1. ZnGeN₂ (R3m), biaxial ε∥ = -1.6%, (0001) plane: LDA (remark: without LO-TO splitting) top zone-centre optical mode 804 1/cm [experiment: unstrained ZnGeN2 (Pna21): highest zone-centre phonon = 785.9 cm⁻¹ (single crystal, polarized micro-Raman)]
2. PbSe, 2D form: RPBE (remark: without LO-TO splitting) top zone-centre optical mode 165 1/cm